GeCSi4 (P-1), (110) surface, 13.8 Å film; DFT (PBE); E_surf 1.87 J m⁻²
hexagonal ZnTe (P63mc); HSE06@PBE; calculated direct band gap 1.938 eV [measured: ZnTe (P63mc): band gap 2.3 eV (nanostructure, micro-photoluminescence of single nanowires at room temperature)]
Pt3Pd5Se8 (P1); DFT (PBEsol); average nearest-neighbor distance around Pt (CN = 4) 2.442 angstrom
1T-TiSe2, 2D slab, N = 4 layers; DFT-LDA; density of electronic states g(E) within roughly 0.2 eV on either side of the Fermi level 0.319 states/eV per atom
InSc2YN4 (Pmmm); DFT-LDA; average volume per atom 12.1 Å³ per atom
GaInS2 (R3m), 2D slab, 1-layer; PBE+D3(BJ) (remark: doubtful); E_vac − E_CBM 4.54 eV
zinc blende TiC; DFT (PBEsol); calculated largest spacing between adjacent energy levels near the Fermi level 0.350 eV; calculated electronic gap between occupied and empty levels 0.350 eV
LaB2O4Br (P-1); PBEsol+D3; calculated band gap 3.65 eV
TaWC (P3m1), (11-20) surface, 9.2 Å film; r²SCAN+rVV10; work function 4.07 eV
GaAl3N2P2 (P3m1); PET-OMAD-S (machine-learned potential); VRH shear modulus G 43.85 GPa; E_VRH 116.0 GPa; C11 155.4 GPa; C12 74.16 GPa; C13 72.86 GPa; C33 255.2 GPa
WMoO4 (Cm), sheet, 1 layer; CHGNet 0.3.0+D3(BJ) (machine-learned potential); energy of cleavage 0.40 J m⁻²
NiFe3P2 (Pmn21), (100)-oriented surface, film thickness 3.5 Å; WC; density of electronic states g(E) within roughly 0.2 eV on either side of the Fermi level 0.863 states/eV per atom; spin polarization near the Fermi level -56.87 %; largest local magnetic moment (spin contribution) 2.302 μ_B
Sn2Zr2SeS7, 2D slab; DFT (PBEsol); IP 6.46 eV
Na2Au (I4/mcm), neutral C interstitial, 24-atom cell, Na-rich; MACE-MPA-0 (machine-learned potential); E_f 3.26 eV
Ti3GaBe2 (P-3m1); revPBE; calculated band gap 0.00 eV
PbSi2Ge3 (P3m1), (11-20)-oriented surface, film thickness 6.2 Å; DFT (PBE); E_surf 0.60 J m⁻²
2H-Si, substitutional N atom, 25% N doping, -1.5% biaxial strain in the (0001) plane; DFT (PBEsol); length of lattice vector a 3.769 angstrom; unit cell dimension c 5.247 angstrom; doped-site bond distance d_avg, averaged over the 4 nearest neighbours 2.110 angstrom; lattice volume change on a per-atom basis -17.66 %
AlCr3O4Cl4, 2D slab; DFT (PBE); largest local magnetic moment (spin contribution) 3.087 μ_B
Cr3GeN (P-421m); DFT (PBE); average volume per atom 11.2 Å³ per atom [measured: volume 11.59 Å³/atom (diffraction)]
TiHf2C3 (P-3m1); PW91; density of electronic states g(E) within roughly 0.4 eV on either side of the Fermi level 0.153 states/eV per atom
AlInPAs (R3m), (11-20)-oriented surface, film thickness 4.1 Å; HSE06@PBE; IP 5.96 eV
VOCl (Pmmn); r²SCAN+D3(BJ); average volume per atom 16.3 Å³ per atom [measured: volume 16.44 Å³/atom (diffraction)]
In2ZnMg3 (P-62m), (010)-oriented surface, film thickness 9.9 Å; r2SCAN meta-GGA; work function 3.62 eV
AlInSe2 (Cm), neutral Al-on-In antisite (site 1 of 3), 36 atoms per supercell, pure elements as reference; PBE+D3(BJ); E_f -0.39 eV
Al2NbTi3C2 (P3m1), neutral native Nb interstitial, 32 atoms per supercell, pure elements as reference; PET-OMat-S (machine-learned potential); E_f 3.32 eV
Mg3BrCl5, 2D slab; DFT (PBEsol); mean nearest-neighbor separation 2.513 angstrom; thickness t measured between outermost atomic centres 2.932 angstrom; length of lattice vector a 6.315 angstrom; average nearest-neighbor distance around Cl (CN = 3) 2.501 angstrom; average nearest-neighbor distance around Br (CN = 3) 2.646 angstrom
K6CSe (C2/m); DFT (PBEsol); length of lattice vector a 9.167 angstrom; unit cell dimension b 5.290 angstrom; crystal density 1.567 g/cm^3; mean nearest-neighbor separation 3.049 angstrom; average nearest-neighbor distance around Se (CN = 6) 3.250 angstrom
Al2GaInSe6 (R3); MACE-MPA-0 (machine-learned potential); VRH shear modulus G 17.38 GPa; E_VRH 47.47 GPa; highest zone-center phonon frequency of the computed cell 254.9 cm^-1; mixing energy relative to GaAlSe3 and InAlSe3 in the R32 structure 2.313 meV atom⁻¹; Hill-averaged Poisson ratio 0.366; polycrystalline longitudinal elastic wave velocity v_l 3.963 km/s
AlN (F-43m); PET-OMAD-S (machine-learned potential); average volume per atom 10.5 Å³ per atom [measured: AlN (P63mc): volume 10.43 Å³/atom (diffraction)]
CrSi2 (P6422), neutral vacant Cr site, supercell size: 27 atoms, chemical potential limit: Cr-rich; DFT-LDA (remark: doubtful: it includes the strain energy of another functional's geometry); E_f 2.91 eV
Hf4C3N (Pm-3m), neutral vacant Hf site (next to 6 C), 32-atom simulation cell; DFT (PBEsol); density of electronic states g(E) within roughly 0.4 eV on either side of the Fermi level 0.249 states/eV per atom
Sc2SeTe2 (P-6m2), neutral Sc vacancy (3-fold site), 35-atom cell, from the pure elements; MACE-MPA-0 (machine-learned potential); E_f 2.37 eV